Simulation summary

AlB2-type CrB2 in P6/mmm
functional: CHGNet 0.3.0 (machine-learned potential)
volume: 7 Å³/atom
measured: volume 7.82 Å³/atom (diffraction)

PbSiGe<sub>2</sub> (11-20) surface in No. 160, 6.3 Å thick
functional: DFT (LDA)
work function: 4.5 eV

anti-CdI2-type dititanium oxide (10-10) surface, 10.3 Å thick
functional: SevenNet-l3i5 (machine-learned potential)
surface energy: 1.5 J/m2

rhombohedral graphite (carbon) in No. 166, point defect B<sub>C</sub>, -0.75% biaxial strain in the (0001) plane, 1/32 doping
functional: rev-vdW-DF2
lattice constant a: 2.447 Å
lattice constant c: 9.873 Å
mean distance from the doped site to its 3 nearest neighbours: 1.471 Å
change in volume per atom: -0.304 %

perovskite potassium nickel trifluoride in No. 221
functional: DFT-PBEsol
largest spin moment on one atom: 1.500 μB
measured: ordered moment 2.2 μB (cubic, for Ni, 4.2 K)

HfVS4 in C2/m, sheet, 1 layer
functional: DFT-PBE
work function: 5.9 eV

SnGe2SiO8 in P2
functional: SevenNet-l3i5 (machine-learned potential)
bulk modulus: 217 GPa

TaWO<sub>4</sub> (010) surface in No. 65, 3.6 Å thick
functional: DFT-PBEsol
remark: doubtful: it includes the strain energy of another functional's geometry
surface energy: 1.5 J/m2

Mg<sub>2</sub>Y Laves phase (10-10) surface, 15.6 Å thick
functional: DFT-r2SCAN
work function: 3.4 eV

GeSiCSn in R3m, (11-20) surface, 7.5 Å film
functional: DFT-PBE
remark: doubtful: it includes the strain energy of another functional's geometry
surface energy: 1.0 J/m2

sinoite (disilicon dinitride oxide)
functional: DFT-PBEsol
hole mass (harmonic mean over directions): 2.328 m_e

YSc<sub>3</sub>B<sub>8</sub> in No. 191, point defect N<sub>B</sub> (site 1 of 2), 1 of 16 replaced
functional: DFT-PBEsol
substitution energy: 0.4 eV

PbSn<sub>2</sub>O<sub>3</sub> in No. 11, atomically thin sheet, 1 monolayer
functional: DFT (LDA)
calculated smallest direct gap: 2.576 eV

MgBi (11-20) surface in No. 187, 7.3 Å thick
functional: DFT (LDA)
work function: 3.9 eV

trigonal Se in P3221, neutral H interstitial, 27-atom cell, from the pure elements
functional: DFT (LDA)
remark: doubtful: it includes the strain energy of another functional's geometry
defect formation energy: 0.5 eV

VSnS<sub>4</sub> in No. 12, atomically thin sheet, 1 monolayer
functional: PBE+D3(BJ)
mean distance to the nearest neighbour: 2.415 Å
height between the outermost atoms: 2.895 Å
lattice constant a: 3.429 Å
lattice constant b: 6.223 Å